DFT results

compound & symmetry & method & result & observed \\
\hline
MgBe2N2 & P-3m1 & HSEsol & atomic volume 7.4 A^3/atom & volume = 7.70 Å³/atom (diffraction) \\
KCuZn2S3 & #131 & r2SCAN & ρ 3.75 g/cm3; decomposition energy (negative if stable) 92 meV/atom; cohesive energy of the solid 3.22 eV per atom & - \\
Cs2NaErF6 & Fm-3m & r2SCAN0 & ρ 5.27 g/cm3; decomposition energy (negative if stable) -30 meV/atom & - \\
As2Se2S & #36 & r2SCAN & r2SCAN electronic dielectric constant 9.36 & - \\
Sc3Mn2Si3 & #63 & r2SCAN & magnetic moment 0.00 μB/atom & - \\
La5Pt2As & #140 & PBE & ρ 8.51 g/cm3; cohesive energy of the solid 5.34 eV per atom; electronic density of states at the Fermi level N(EF) 0.86 per eV per atom & - \\
NaLaS2 & #160 & r2SCAN+rVV10 & ρ 3.69 g/cm3; cohesive energy of the solid 4.98 eV per atom & - \\
Ag5Fe3Al2S10 & C2 & r2SCAN & maximum local magnetic moment 3.50 Bohr magnetons; saturation magnetisation μ_0M_s 0.00 T; energy gain of the FM state over the most stable alternative spin configuration -342 meV per magnetic atom & - \\
BeSi2B2 & #115 & HSE06 & theoretical E_gap 0.00 eV & - \\
Sc3MnSi6 & Cmcm & PBE & ρ 3.65 g/cm3; decomposition energy (negative if stable) 41 meV/atom; cohesive energy of the solid 4.94 eV per atom; electronic density of states at the Fermi level N(EF) 0.46 per eV per atom & - \\
NdBiCuO4 & #107 & vdW-DF3-opt2 & ρ 8.21 g/cm3; decomposition energy (negative if stable) 11 meV/atom; electronic density of states at the Fermi level N(EF) 0.11 per eV per atom & - \\
TeO2 & #52 & r2SCAN+D4 & ΔHf -1.05 eV per atom & TeO2 (P41212): formation enthalpy = -77.69 kcal/mol (298 K) \\
Ag2ScCrO4 & #166 & r2SCAN+U & ρ 6.06 g/cm3; decomposition energy (negative if stable) 24 meV/atom & - \\
LaRh2Ga & P63/mmc & r2SCAN & ρ 8.84 g/cm3; cohesive energy of the solid 5.18 eV per atom; electronic density of states at the Fermi level N(EF) 0.52 per eV per atom & - \\
Lu2In & #194 & r2SCAN & ΔHf -0.41 eV per atom & - \\
Rb3Pd2H3 & #139 & r2SCAN & atomic volume 22.9 A^3/atom & - \\
TlAs2O6 & #162 & r2SCAN+rVV10 & magnetic moment 0.00 μB/atom & - \\
BaAu2In & #63 & PBE & magnetic moment 0.00 μB/atom & - \\
CsAu & #225 & r2SCAN+rVV10 & atomic volume 45.4 A^3/atom & CsAu (Pm-3m): volume = 38.71 Å³/atom (diffraction) \\
SrRuF5 & C2/c & a learned potential, which relaxed it where DFT didn't & equilibrium volume predicted by a machine-learned interatomic potential 16.32 A^3/atom; E_form (relaxed and evaluated with an ML potential) -2.767 eV per atom; energy above hull (E_hull) from relaxation with only a machine learning interatomic potential 15 meV/atom & - \\
LiCaC2N & #1 & r2SCAN & ρ 2.16 g/cm3; cohesive energy of the solid 5.22 eV per atom & - \\
BiTeCl & #38 & HSE06 & theoretical E_gap 0.48 eV & BiTeCl (P63mc): band gap = 0.77 eV (an absorption edge that doping may raise slightly, at 5 K, by infrared transmission, on thin flakes) \\
BiTh3Se4I & #6 & HSEsol & magnetic moment 0.00 μB/atom & - \\
ZnTi(BO3)2 & #148 & r2SCAN & magnetic moment 0.00 μB/atom & - \\